formula & space group & system & theory & remark & result & measured \\
\hline
KLiZrF$_{6}$ (potassium lithium zirconium fluoride) & P312 & - & DFT-r2SCAN & - & static k value 6 & - \\
ordered Cs$_{0.75}$Rb$_{0.25}$Te & Pm & - & PET-OMAD-S (machine-learned potential) & - & volume 41 Å^3/atom & - \\
ordered Ge$_{0.25}$Sn$_{0.125}$Si$_{0.625}$ & Cm & - & DFT-HSE06 & - & E$_{f}$ 0.2 eV per atom & - \\
Ta$_{2}$Mn$_{3}$Si (tantalum manganese silicide) & R$\bar{3}$m & - & WC & - & net magnetic moment μ 0.5 μB/atom & - \\
hexagonal B$_{2}$V & - & sheared by +3% between the [0001] and [1$\bar{1}$00] axes & DFT-HSE06 & without LO-TO splitting & highest phonon wavenumber at q = 0 (without LO–TO splitting) 959 cm⁻¹ & - \\
intermetallic Nb$_{3}$NiMo$_{4}$ & P4/mmm & - & DFT-PBEsol & - & bulk modulus B 235 GPa & - \\
intermetallic ZnSc$_{2}$Hf & P4/mmm & constrained to the MgSc$_{2}$Hf lattice & DFT-PBEsol & - & DOS within ~0.2 eV of E$_{F}$ 1.178 states/eV per atom; average v$_{F}$ 2.156 10⁵ m/s; intraband plasma frequency ω$_{p}$ (isotropic average) 2.967 eV; free-carrier plasma energy in the ab plane 3.304 eV; Drude plasma energy ħω_p along the c axis 2.142 eV; product of resistivity and electron mean free path, averaged over directions 15.87 10⁻¹⁶ Ω m² & - \\
intermetallic ZrMoZn$_{4}$ & F$\bar{4}$3m & +1% equibiaxial strain in (111) & DFT-r2SCAN & - & volume 15 Å^3/atom & - \\
intermetallic HfTaCu & P4/nmm & - & AM05 & - & E$_{f}$ -0.1 eV per atom & - \\
Ca$_{2}$PdGe (calcium palladium germanide) & Amm2 & - & PET-MAD-S 1.6 (machine-learned potential) & - & bulk modulus B 48 GPa & - \\
La$_{2}$RhAuC (lanthanum rhodium gold carbide) & P4/mmm & - & DFT-PBEsol & - & bulk modulus B 104 GPa & - \\
ZnPb$_{3}$Te$_{4}$ (zinc lead telluride) & P$\bar{4}$3m & - & SevenNet-l3i5+D3(BJ) (machine-learned potential) & doubtful: the cell and its end members may not have kept one structure & ZnTe–PbTe mixing energy (F$\bar{4}$3m endmembers as reference) 6.546 meV atom⁻¹ & - \\
chalcopyrite AgAlS$_{2}$ & I$\bar{4}$2d & +2.4% equibiaxial strain in (001) & PET-OMAD-S (machine-learned potential) & - & volume 21 Å^3/atom & unstrained AgAlS2 (I-42d): volume 20.80 Å³/atom (diffraction) \\
CuNbO$_{3}$ (copper niobium oxide) & C2/m & -1.5% equibiaxial strain in (100) & DFT-r2SCAN & - & lowest Γ-point phonon frequency excluding acoustic modes (imaginary reported as negative) 38.14 cm⁻¹ & - \\
ordered Ge$_{0.125}$Si$_{0.875}$C & F$\bar{4}$3m & - & PET-OMAD-S (machine-learned potential) & - & lowest Γ-point phonon frequency excluding acoustic modes (imaginary reported as negative) 200.1 cm⁻¹; directionally averaged lattice thermal conductivity κ$_{L}$ at 300 K 204.3 W/m·K; average lattice thermal conductivity of the isotopically pure crystal at 300 K 270.2 W/m·K & - \\
intermetallic MoNi & P4/mmm & - & PET-OMat-S (machine-learned potential) & - & volume 13 Å^3/atom & - \\
Pd$_{2}$Si (palladium silicide) & Fm$\bar{3}$m & - & DFT-HSE06 & - & DOS within ~0.2 eV of E$_{F}$ 0.259 states/eV per atom; average v$_{F}$ 10.53 10⁵ m/s & - \\
intermetallic Ni$_{5}$Ag & Cmmm & - & PBEsol+DMFT & - & maximum long-time d-shell magnetic moment in the paramagnetic phase 0.421 Bohr magnetons; instantaneous d-shell moment (maximum over sites) 1.032 Bohr magnetons; effective mass enhancement 2.576 & - \\
half-Heusler TiIrSb & F-43m & - & PET-OMAD-S (machine-learned potential) & - & polycrystalline Poisson's ratio ν (Hill average) 0.384; aggregate compressional wave velocity V$_{P}$ 4.761 km/s; v$_{t}$ (polycrystal) 2.070 km/s; Debye temperature derived from elastic moduli 260.5 K & - \\
tetragonal O$_{3}$PbTi & P4mm & sheared by +1.2% between the [100] and [001] axes & DFT-HSE06 & - & theoretical band gap E$_{g}$ 3.0 eV & - \\
Sr2LaCu & P4mm & - & DFT (LDA) & - & volume 33 Å^3/atom & - \\
alpha-cristobalite O$_{2}$Si & P4$_{1}$2$_{1}$2 & - & DFT-PBEsol & - & lowest Γ-point phonon frequency excluding acoustic modes (imaginary reported as negative) 45.37 cm⁻¹ & - \\
CdLi$_{2}$Se$_{2}$SiTe$_{2}$ & Fmm2 & - & HISS & - & theoretical band gap E$_{g}$ 2.1 eV & - \\
LaCuO3 & R-3c & -1.5% biaxial strain in the (10-10) plane & DFT-PBEsol & - & theoretical band gap E$_{g}$ 0.0 eV & - \\